Formula & Symmetry & System & Functional & Result & experiment \\
\hline
TaMo$_{2}$TiSi$_{4}$ & Pmm2 & uniaxial strain ε = +3% along [010] & PET-OMAD-S (machine-learned potential) & energy relative to the unstrained structure 9.300 meV atom⁻¹; uniaxial stress (tension positive) 7.597 GPa & - \\
L12 Pt$_{3}$Ti & - & uniaxial strain ε = -1% along [111] & r2SCAN meta-GGA & volume 15 Å3/atom & unstrained Pt3Ti (Pm-3m): volume 14.80 Å³/atom (diffraction) \\